DFT results

At the PW91 level, γ-VH2 (remark: doubtful: the average over energy may be far from the value at the Fermi level itself, and can even change the other way) shows a density of states within about 0.2 eV of the Fermi level of 0.479 states/eV per atom.
According to DFT (r2SCAN), WSiGe in P3212 (ε_[0001] = +1.5%, uniaxial) has a volume of 14 Å³ per atom.
At the revPBE level, SnGeTe2 in Cm (remark: without LO-TO splitting) shows a top optical phonon of 154 cm⁻¹.
According to PBE+U, Mo2VLiO8 in C2/c has an energy of formation of -2.2 eV per atom.
At the DFT (PBEsol) level, NbTaSc2O8 in Immm shows a volume of 12 Å³ per atom.
At the DFT (r2SCAN) level, Cd7Se2Te5 in R3m shows a volume of 33 Å³ per atom.
According to SevenNet-0 (machine-learned potential), NiPtGeSi in Pmc21 has a volume of 14 Å³ per atom.
At the DFT (PBE) level, WTiLi2O6 in R3 (remark: doubtful) shows a mean electron mass of 1.43 electron masses.
According to HSE06@PBE, InGaN2 in Cm (+1.5% uniaxial strain along [100]) has a computed smallest direct gap of 1.216 eV. In experiments on In0.5Ga0.5N (alloy, wurtzite, P63mc), the band gap is 1.75 eV (film, 295 K, optical absorption).
At the PBE+D3(BJ) level, GaLiTe2 in R3m (remark: doubtful: it includes the strain energy of another functional's geometry) shows an energy of formation of -0.5 eV per atom.
According to PET-MAD-S 1.6 (machine-learned potential), Sn2Zn3Ag3 in Pmm2 (remark: doubtful: it relaxed to a cell whose proportions differ from the given one's by over 8%) has a volume of 18 Å³ per atom.
At the PBE+D3(BJ) level, HfCl4 in P2/c (ε_[100] = +2%, uniaxial) shows a volume of 28 Å³ per atom. Experiment gives unstrained HfCl4 (P2/c) a volume of 27.35 Å³/atom (diffraction).
At the DFT (PBEsol) level, Al2YLaO6 in I-42m (-3% equibiaxial strain in (001)) (remark: doubtful) shows a hole mass (harmonic mean over directions) of 0.918 m_e.
At the GFN1-xTB (tight binding) level, Sn2SiGe7C10 in C2 ([100]–[001] shear strain: +2.25%) shows a mean electron mass of 0.52 electron masses.
At the DFT (r2SCAN) level, FeSnVO6 in P42nm shows a largest spin moment on one atom of 4.100 μB.
At the DFT (PBEsol) level, VNbO4 in P21 shows a lattice constant a of 5.529 Å, a lattice constant b of 4.701 Å, a lattice constant c of 5.540 Å, a density of 5.325 g/cm³, a mean distance to the nearest neighbour of 1.974 Å and a β of the conventional cell of 115.8 °.
According to PBE+D3(BJ), In4SeS3 in P-3m1 (+2% equibiaxial strain in (0001)) has a mean electron mass of 0.08 electron masses.
At the MACE-MPA-0 (machine-learned potential) level, TaLi2PO6 in R3 shows a bulk modulus of 157 GPa.
At the GFN1-xTB (tight binding) level, rock-salt VC in Fm-3m (-1% equibiaxial strain in (001)) (remark: without LO-TO splitting) shows a top optical phonon of 459 cm⁻¹.
According to DFT (PBEsol), InCu2ScO4 in C2/m (ε_[001] = +1.5%, uniaxial) (remark: doubtful) has a hole mass (harmonic mean over directions) of 3.751 m_e.
At the PET-OMAD-S (machine-learned potential) level, Hf7VSi8 in Pmmm (remark: without LO-TO splitting) shows a top optical phonon of 354 cm⁻¹.
At the DFT (PBEsol) level, Ga3PAs2 in Imm2 ([010]–[100] shear strain: +3.38%) shows an energy relative to the unstrained cell of 2.512 meV/atom and a shear stress of 1.099 GPa.
At the DFT (PBE) level, CoRu2Hf3As3 in Amm2 (ε_biax = +1.5% in the (001) plane, all other strains zero) shows a mean distance to the nearest neighbour of 2.559 Å, a shortest distance from Ru to its first shell of neighbours of 2.529 Å and a longest distance from Ru to its first shell of neighbours of 3.078 Å.
According to AM05, tetragonal perovskite TiPbO3 (ε_[110] = +1.6%, uniaxial) (remark: doubtful: it relaxed to a cell whose proportions differ from the given one's by over 8%) has an energy relative to the unstrained cell of 1.545 meV/atom and a uniaxial stress, positive in tension of 2.237 GPa.